Relaxed structures from a DFT study of K on Zr's site in PbZrO3 (Pbam)

They can include metastable forms and reference structures, such as a clean host or a free molecule. Learned potentials proposed many of the starting structures, and made any amorphous part.

A periodic cell (KO48Pb16Zr15, charge -2, net moment 1 μB), relaxed in DD-RSH-CAM:
80
Lattice="-5.9157 0 8.2202 5.9157 0 8.2202 0 11.8259 0" pbc="T T T"
O -0.069 8.893 1.724
K 1.112 4.474 1.83
O 0.264 2.225 1.973
O -0.291 11.467 2.448
O -0.225 6.244 2.852
Pb 1.595 7.174 3.941
Pb 1.15 1.699 3.968
Pb -1.703 4.634 3.972
O -1.357 1.657 4.129
O 1.269 10.011 4.135
O -1.675 8.191 4.153
Pb -1.013 10.4 4.236
O 1.725 3.987 4.28
O -2.794 5.983 5.488
O -0.102 11.661 5.879
O 0.017 5.933 5.986
O 2.98 5.908 5.987
Zr -1.564 1.471 6.138
O -2.921 11.751 6.058
O 2.989 11.793 6.08
Zr 4.399 1.441 6.152
Zr 1.411 4.437 6.189
Zr -1.397 7.395 6.191
Zr -4.377 10.393 6.19
Zr 1.606 10.36 6.173
O 0.16 2.799 6.394
O -2.816 3.024 6.392
O -3.253 8.651 6.377
O 2.839 8.783 6.44
O -0.133 8.955 6.428
O 3.102 2.986 6.555
O -3.876 5.033 7.865
Pb 4.062 4.251 8.148
Pb 1.862 7.491 8.137
O 4.731 1.129 8.223
O -1.181 1.185 8.219
Pb -4.767 1.425 8.239
Pb 1.167 1.578 8.223
Pb -1.819 4.297 8.205
O -1.762 7.175 8.185
O 4.215 7.152 8.245
Pb -4.126 7.359 8.202
Pb -1.116 10.249 8.183
Pb 4.759 10.239 8.218
O 1.186 10.63 8.207
O -4.743 10.703 8.246
O 1.789 4.663 8.252
O 3.205 3.073 10.017
O 2.758 8.807 10
O -0.169 9.023 10.011
O 0.319 2.738 10.149
O -2.537 3.1 10.058
O -3.069 8.809 10.123
O -3.149 0.087 10.346
Zr -1.589 1.348 10.253
Zr 4.323 1.396 10.297
Zr 1.423 4.495 10.289
O -0.013 5.889 10.336
Zr -1.389 7.4 10.31
Zr 4.422 7.51 10.281
Zr -4.386 10.276 10.297
Zr 1.489 10.359 10.281
O 2.788 0.054 10.437
O -0.051 11.799 10.581
O 2.961 5.941 10.653
O -2.908 6.093 10.711
Pb -1.99 4.348 11.976
Pb 1.103 1.521 12.111
O -1.359 1.71 12.321
O 1.649 4.096 12.278
O -1.37 7.763 12.353
O 1.269 10.044 12.355
Pb 1.752 7.452 12.49
Pb -1.103 10.213 12.482
O 0.008 11.817 14.128
O 0.173 6.047 14.235
Zr 1.423 4.399 14.288
Zr -1.403 7.305 14.349
O 0.114 2.921 14.633
O -0.224 9.049 14.586

A periodic cell (KO48Pb16Zr15, charge -3), relaxed in DD-RSH-CAM:
80
Lattice="-5.9157 0 8.2202 5.9157 0 8.2202 0 11.8259 0" pbc="T T T"
K 1.167 4.49 1.831
O -0.103 8.906 1.803
O 0.235 2.313 1.986
Zr -1.488 7.476 2.098
O -0.221 11.525 2.243
O -0.18 6.209 2.807
Pb 1.152 1.717 3.95
Pb 1.609 7.228 3.905
Pb -1.703 4.643 3.986
O -1.33 1.55 4.131
O 1.27 10.13 4.128
O -1.779 7.969 4.15
Pb -1.134 10.492 4.161
O 1.74 3.969 4.279
O -2.841 5.906 5.541
O -0.001 5.927 5.965
O 2.952 5.938 5.961
Zr 4.415 1.45 6.144
Zr -1.413 7.394 6.133
Zr 1.583 10.408 6.142
O -0.043 11.749 6.051
O -2.925 11.766 6.116
O 2.994 11.823 6.082
Zr -1.552 1.456 6.158
Zr 1.42 4.467 6.182
Zr -4.384 10.393 6.192
O 0.16 2.831 6.39
O -2.811 3.023 6.401
O -3.248 8.651 6.364
O 2.824 8.802 6.415
O -0.152 8.956 6.392
O 3.116 3.002 6.55
O -3.881 5.023 7.878
Pb 1.871 7.544 8.106
Pb -1.093 10.271 8.121
O -1.19 1.229 8.235
O 4.718 1.161 8.209
Pb 1.156 1.564 8.152
Pb 4.054 4.247 8.173
Pb -1.817 4.311 8.188
O 1.789 4.67 8.245
O -1.773 7.183 8.181
Pb -4.103 7.377 8.2
O -4.715 10.623 8.228
O 1.211 10.571 8.221
Pb -4.786 1.435 8.256
O 4.193 7.169 8.251
Pb 4.78 10.269 8.292
O 3.191 3.053 10.015
O 2.741 8.776 10.039
O -0.19 9.031 10.035
O 0.316 2.74 10.15
O -2.519 3.116 10.076
O -3.108 8.781 10.143
O -3.112 0.101 10.341
Zr -1.558 1.367 10.26
Zr 4.342 1.383 10.272
Zr 1.411 4.484 10.281
O -0.032 5.878 10.328
Zr -1.397 7.41 10.291
Zr -4.394 10.33 10.309
Zr 1.481 10.351 10.283
O 2.834 0.005 10.439
O 2.97 5.887 10.648
O -0.016 11.819 10.575
O -2.9 6.088 10.743
Pb -1.98 4.371 11.988
Pb 1.11 1.541 12.101
O -1.328 1.731 12.328
O 1.618 4.078 12.28
Pb 1.815 7.451 12.447
O -1.39 7.766 12.353
O 1.273 10.043 12.358
Pb -1.102 10.176 12.506
O 0.02 0.001 14.143
Zr 1.425 4.418 14.298
O 0.114 6.002 14.269
Zr -1.404 7.315 14.36
O -0.228 9.049 14.561
O 0.132 2.905 14.662

A periodic cell (KO48Pb16Zr15, charge -2, net moment 1 μB), relaxed in DD-RSH-CAM:
80
Lattice="-5.9157 0 8.2202 5.9157 0 8.2202 0 11.8259 0" pbc="T T T"
K 1.096 4.342 1.847
O -0.215 9.126 1.885
O 0.316 2.052 2.041
Zr -1.481 7.516 2.082
O -0.139 11.691 2.245
O -0.061 6.31 2.619
Pb 1.622 7.189 3.844
Pb -1.762 4.629 3.989
O -1.357 1.651 4.137
Pb 1.143 1.67 4.117
O -1.747 7.953 4.144
O 1.278 10.151 4.121
O 1.727 3.997 4.283
Pb -1.118 10.331 4.296
O -2.84 5.917 5.572
O 0.012 5.958 5.97
O -0.012 11.804 6.026
Zr -1.569 1.454 6.149
O 3.004 5.898 6.051
Zr -1.423 7.382 6.149
Zr 1.588 10.411 6.14
O -2.899 11.73 6.104
O 2.998 11.817 6.099
Zr 4.401 1.46 6.161
Zr 1.398 4.478 6.181
Zr -4.378 10.364 6.186
O -3.253 8.64 6.336
O -0.23 9.039 6.297
O 0.149 2.839 6.394
O -2.821 3.027 6.419
O 2.828 8.815 6.421
O 3.091 3.002 6.524
O -3.906 5.006 7.914
Pb 4.047 4.309 8.073
Pb 1.884 7.557 8.117
Pb 4.742 10.242 8.148
O -1.195 1.228 8.235
O 4.694 1.246 8.219
Pb -4.783 1.33 8.186
Pb 1.125 1.571 8.154
Pb -1.83 4.287 8.22
O 1.783 4.665 8.249
O -1.773 7.207 8.186
Pb -4.137 7.293 8.188
O 4.216 7.256 8.248
Pb -1.11 10.29 8.151
O 1.187 10.536 8.212
O -4.703 10.615 8.235
O 3.236 3.138 10.04
O 2.7 8.766 10.036
O -2.529 3.096 10.082
O -0.231 9.062 10.075
O 0.32 2.767 10.163
O -3.128 8.73 10.195
O -3.07 0.04 10.334
Zr -1.566 1.351 10.262
Zr 4.264 1.432 10.286
Zr 1.431 4.486 10.274
O 0.009 5.899 10.337
Zr -1.377 7.378 10.283
Zr -4.343 10.278 10.299
Zr 1.489 10.364 10.278
O 2.877 11.812 10.397
O 0.006 0.01 10.556
O 2.994 5.935 10.653
O -2.881 6.045 10.696
Pb -1.993 4.342 11.979
Pb 1.056 1.557 12.157
O -1.321 1.706 12.327
O 1.694 4.102 12.287
O -1.385 7.751 12.35
Pb 1.808 7.442 12.424
Pb -1.098 10.147 12.431
O 1.27 10.063 12.353
O 0.038 0.025 14.215
Zr 1.429 4.414 14.307
O 0.143 6.027 14.293
Zr -1.406 7.308 14.346
O 0.119 2.921 14.589
O -0.234 9.065 14.56

A periodic cell (KO48Pb16Zr15, atomic moments summing to 0.9 μB), relaxed in r2SCAN with forces of up to 0.82 eV/Å left:
80
Lattice="-5.9157 0 8.2202 5.9157 0 8.2202 0 11.8259 0" pbc="T T T"
O -0.429 9.315 1.905
K 0.835 4.169 1.96
O 0.214 6.534 2.063
O 0.247 0.376 2.251
Pb 1.591 7.272 3.775
O -1.245 1.821 4.083
Pb -1.852 4.453 4.143
O -1.568 7.839 4.1
O 1.222 10.183 4.117
Pb -1.213 10.184 4.159
Pb 1.205 1.387 4.25
O 1.666 3.943 4.294
O -2.94 5.94 5.659
O 0.014 0.088 5.936
O 3.006 5.846 5.913
O -3.041 0.056 6.101
Zr -1.566 1.469 6.147
O -0.104 5.864 6.149
O 2.897 0.018 6.152
Zr 4.318 1.467 6.176
Zr 1.344 4.43 6.19
Zr -1.485 7.409 6.164
Zr 1.485 10.326 6.182
O -2.761 3.146 6.307
O -3.095 8.792 6.282
O -0.21 9.025 6.335
O 2.83 8.822 6.441
O 0.096 2.846 6.532
O 3.042 3.019 6.571
Pb -4.723 1.227 7.912
O -4.055 4.917 8.032
Pb 4.08 4.327 8.137
Pb -1.806 4.537 8.061
Pb 1.724 7.402 8.131
Pb 4.616 10.262 8.082
O -1.275 1.13 8.235
Pb 1.167 1.481 8.165
O -1.803 7.095 8.222
O 4.118 7.157 8.204
Pb -1.356 10.323 8.193
O 1.082 10.644 8.227
O -4.688 10.679 8.222
O 4.769 1.42 8.292
O 1.824 4.795 8.271
Pb -4.395 7.238 8.339
O 2.611 8.697 10.004
O -3.518 2.188 10.127
O 0.212 2.801 10.129
O 3.279 3.099 10.082
O -2.592 3.199 10.086
O -0.392 9.156 10.119
O -3.347 8.618 10.202
Zr -1.495 1.319 10.284
Zr 4.288 1.312 10.306
Zr 1.419 4.432 10.276
Zr -1.457 7.34 10.273
Zr 4.377 7.464 10.254
Zr 1.432 10.316 10.259
Zr -4.44 10.372 10.269
O 0.095 5.994 10.403
O -2.689 11.433 10.404
O 2.963 11.715 10.401
O 0.072 0.072 10.634
O 3.015 5.914 10.678
O -2.864 5.956 10.773
Pb -1.295 10.227 12.185
Pb 1.077 1.555 12.349
O 1.713 4.079 12.301
Pb -2.027 4.468 12.289
Pb 1.669 7.323 12.327
O -1.477 7.816 12.332
O 1.25 10.035 12.325
O -1.426 1.7 12.351
O 0.066 6.019 14.174
O 0.037 0.105 14.291
Zr -1.474 7.372 14.327
Zr 1.492 10.277 14.339
Zr 1.365 4.465 14.353
O 0.106 2.885 14.464
O -0.189 9.012 14.678

A periodic cell (KO48Pb16Zr15, charge -3), relaxed in r2SCAN:
80
Lattice="-5.9157 0 8.2202 5.9157 0 8.2202 0 11.8259 0" pbc="T T T"
O -0.058 8.854 1.753
K 1.193 4.47 1.857
O 0.289 2.276 1.974
Zr -1.49 7.463 2.094
O -0.269 11.493 2.293
O -0.197 6.16 2.845
Pb 1.233 1.619 3.953
Pb -1.635 4.601 4.009
Pb 1.583 7.241 3.993
O -1.368 1.595 4.121
O -1.775 8.008 4.142
O 1.312 10.074 4.122
Pb -1.247 10.508 4.183
O 1.763 3.9 4.268
O -2.845 5.889 5.535
O 0.005 5.921 5.927
O 2.963 5.929 5.872
O -0.049 11.741 5.977
Zr -1.44 7.401 6.123
Zr 1.561 10.376 6.143
O -2.929 11.763 6.093
O 3.007 11.805 6.07
Zr -1.531 1.482 6.162
Zr 4.418 1.484 6.153
Zr 1.43 4.433 6.171
Zr -4.406 10.362 6.19
O 0.144 2.829 6.416
O -2.836 3.018 6.405
O -3.229 8.658 6.418
O -0.127 8.941 6.431
O 2.822 8.771 6.45
O 3.098 3.014 6.59
O -3.884 5.04 7.908
Pb 1.768 7.457 8.149
Pb -1.18 10.328 8.126
O -1.175 1.116 8.236
O 4.728 1.073 8.204
Pb -4.671 1.443 8.239
Pb 1.257 1.49 8.157
Pb -1.748 4.408 8.196
Pb 4.14 4.356 8.162
O 1.817 4.792 8.229
O -1.763 7.089 8.178
Pb -4.186 7.376 8.228
O -4.738 10.732 8.225
O 1.198 10.699 8.228
O 4.181 7.049 8.25
Pb 4.693 10.32 8.295
O 3.208 3.095 9.987
O -2.49 3.173 10.033
O 2.76 8.784 10
O -0.157 9.01 9.971
O 0.335 2.686 10.096
O -3.051 8.841 10.067
Zr -1.535 1.424 10.258
Zr 4.363 1.409 10.259
Zr 1.428 4.439 10.274
O -0.04 5.855 10.322
Zr -1.42 7.413 10.273
Zr -4.416 10.327 10.3
Zr 1.466 10.336 10.28
O -3.15 0.16 10.365
O 2.794 0.054 10.464
O 2.944 5.899 10.675
O -0.073 11.77 10.685
O -2.936 6.115 10.761
Pb -1.925 4.407 12.037
Pb 1.187 1.471 12.178
O -1.383 1.801 12.332
O 1.576 4.042 12.28
O -1.357 7.803 12.342
Pb 1.736 7.379 12.391
O 1.293 9.982 12.354
Pb -1.169 10.278 12.452
O 0.039 0.035 14.031
Zr 1.441 4.422 14.31
O 0.139 6.04 14.259
Zr -1.422 7.357 14.355
O -0.236 9.076 14.63
O 0.1 2.927 14.694
